DFT results

[r2SCAN+rVV10] V4SiAs4 [P21/m]: density ρ = 6.48 g/cc, E_hull (compound itself excluded from the hull) = 82 meV atom⁻¹, atomization energy per atom = 4.62 eV per atom, total DOS at the Fermi energy = 0.22 per eV per atom
[r2SCAN meta-GGA] Ca2Tc3O8(2 2 -1) [#12]: surface formation energy = 1.3 J/m²
[r2SCAN meta-GGA] cobalt monoboride [#141]: G-modulus = 162 GPa, elastic modulus (E) = 415 GPa
[r2SCAN meta-GGA] CaIr5 [P6/mmm]: density ρ = 16.04 g/cc, atomization energy per atom = 6.34 eV per atom, total DOS at the Fermi energy = 1.326 per eV per atom
[the RPA on formation and cohesion (on r2SCAN's orbitals)] BaGe2P2 [#105]: RPA cohesive energy = 3.85 eV per atom, ΔEf^RPA = -0.61 eV per atom
[HSE06 hybrid DFT] Al2SiO5 [#55]: calculated energy gap = 6.5 eV; vs observed: Al2SiO5 (Pnma): band gap = 9.1 eV (single crystal, XPS valence edge plus core-level electron energy loss onset)
[r2SCAN+rVV10] CrNbRuSe6 [#2]: largest atomic magnetic moment = 2.71 μ_B, μ0M = 0.00 T, magnitude of the spin polarization at the Fermi level = 0.00 %, ferromagnetic stabilization energy relative to the lowest competing magnetic order = -8 meV per magnetic atom
[r2SCAN meta-GGA] Fe3Cu5 [#11]: net magnetization = 1.0 μB per atom